Crystal  Symmetry  Case  observed  Method  Remark  Refractive index n  Birefringence magnitude
orthorhombic perovskite samarium scandate  -  -  SmScO3 (Pnma): refractive index = 2.07 (film, ellipsometry at 400 nm)  PBE+D3  of the electrons alone, at long wavelengths  2.20  0.0626
NaClO3  P213  on the r2SCAN+D4 structure  refractive index = 1.515 (cubic, at 589 nm, 293 K)  DFT-r2SCAN  of the electrons alone, at long wavelengths  1.53  0.000
paratellurite (tellurium dioxide)  -  lattice parameters and atomic positions from r2SCAN+rVV10  refractive index = 2.27 (at 633 nm), size of the birefringence = 0.16 (paratellurite, single crystal, at 589 nm)  DFT-r2SCAN  of the electrons alone, at long wavelengths  2.28  0.149
rutile stannic oxide  P42/mnm  using r2SCAN+D4 cell and atomic positions  refractive index = 2.09 (at 589 nm), size of the birefringence = 0.098 (cassiterite, at 589 nm)  DFT-r2SCAN  of the electrons alone, at long wavelengths  2.02  0.0861
cubic sodium iodide  Fm-3m  -  refractive index = 1.7745 (at 589 nm, 298 K)  HSE06+D3  of the electrons alone, at long wavelengths  1.82  0.000
cubic lithium hydride  Fm-3m  single point on the r2SCAN geometry  refractive index = 1.9 (prism indices at 436-589 nm extrapolated to infinite wavelength)  DFT-HSE06  on the structure from r²SCAN, of the electrons alone, at long wavelengths  1.99  0.000
zircon-type yttrium orthovanadate  -  -  refractive index = 1.98 (zircon type, at 589 nm, synthetic), size of the birefringence = 0.2268 (single crystal, at 589 nm, positive uniaxial)  B3LYP  of the electrons alone, at long wavelengths  1.93  0.178
hexagonal Ba3MgO9Sb2  P63/mmc  -  -  DFT-r2SCAN  of the electrons alone, at long wavelengths  1.92  0.0293
scheelite-type PWO  -  -  refractive index = 2.3 (single crystal), size of the birefringence = 0.08 (stolzite, at 589 nm)  BLYP  of the electrons alone, at long wavelengths  2.13  0.0629
wolframite-type MgMoO4  P2/c  -  MgMoO4 (C2/m): refractive index = 1.82 (powder, at 589 nm, least principal value, grain immersion in white light)  DFT-PBE  of the electrons alone, at long wavelengths  2.18  0.280
alpha-SnS  Pnma  -  SnS (Pnma): refractive index = 3.6 (single crystal, doped, infrared reflectivity)  DFT-PBEsol  of the electrons alone, at long wavelengths  4.28  0.406
orthorhombic LFP  Pnma  -  refractive index = 1.7 (triphylite, at 589 nm, middle principal value), size of the birefringence = 0.007 (triphylite, at 589 nm)  PBEsol+U  of the electrons alone, at long wavelengths, on the crystal relaxed again in that, with a U of 3.5 eV on Fe  1.80  0.0244